Compound	Symmetry	System	Functional	Volume [Å³/atom]	measured
MnFe	Cmmm	-	PET-OMat-S (machine-learned potential)	11.2	-
hexagonal NbNi$_{2}$	P6$_{3}$/mmc	(0001) in-plane biaxial strain of -1%	CHGNet 0.3.0 (machine-learned potential)	12.9	-
SrMnIn3	Pm-3m	+2% uniaxial strain along [001]	DFT (LDA)	25.0	-
ilmenite-type magnesium metagermanate	R-3	-1% uniaxial strain parallel to [0001]	DFT-r2SCAN	9.6	unstrained MgGeO3 (R-3): volume 9.67 Å³/atom (diffraction)